First-principles data

ordered GeS0.25Se0.75 in P21/m, #11, ultrathin sheet, 1L by HSE -> computed band gap 1.81 eV; vs measured: GeS0.25Se0.75 (alloy, Pnma): band gap 1.27 eV (nanostructure, diffuse reflectance)
LaRhZn11 in P-1, #2, neutral Zn vacancy (next to 2 La, 1 Rh and 9 Zn), 26-atom supercell by r²SCAN -> density of states within about 0.4 eV of the Fermi level 0.384 states/eV per atom
zirconium diselenide (ZrSe2) in P63/mmc, #194, neutral Zr vacancy (site 1 of 2), 36-atom supercell by rVV10 -> density of states within about 0.4 eV of the Fermi level 0.337 states/eV per atom
ordered Sr0.5Ca0.5Ga, (010)-cut slab, approximately 8 Å thick, indexed in the ordered unit cell, with Mg on the outermost Ca sites by HSE -> work function 3.12 eV
RbLiRuF6 in P312, (11-20) surface, 5.3 Å film by GGA-PBEsol (remark: doubtful) -> electron affinity 5.86 eV
Zr3TaTe8 in R-3m, #166, neutral Te vacancy (next to 3 Zr), 24-atom supercell by DFT-LDA -> density of states within about 0.4 eV of the Fermi level 0.586 states/eV per atom
ordered Hf0.5Zr0.5Cr2 in F-43m, #216, vanadium-on-Cr substitution, 1/16 substitution by r²SCAN -> density of states within about 0.4 eV of the Fermi level 0.766 states/eV per atom
Pd3In (0001) surface in P63/mmc, #194, 11.3-Å-thick slab by GGA-PBEsol -> computed band gap 0.00 eV
ordered Cd0.25Zn0.75S (11-20) surface in R3m, #160, 3.9-Å-thick slab by r²SCAN -> electron affinity 3.29 eV
Ca2Bi3 (100) surface in C2/m, #12, 12.0-Å-thick slab by GGA-PBEsol -> work function 4.22 eV
Sn3GeSi9C in Cm, #8 by PET-OMat-S (machine-learned potential) -> transverse speed of sound in a polycrystal 3.261 km/s, elastic Debye temperature 388.3 K
IrRh2Zn (100) surface in I-4m2, #119, 7.6-Å-thick slab by TM -> density of states within about 0.2 eV of the Fermi level 0.990 states/eV per atom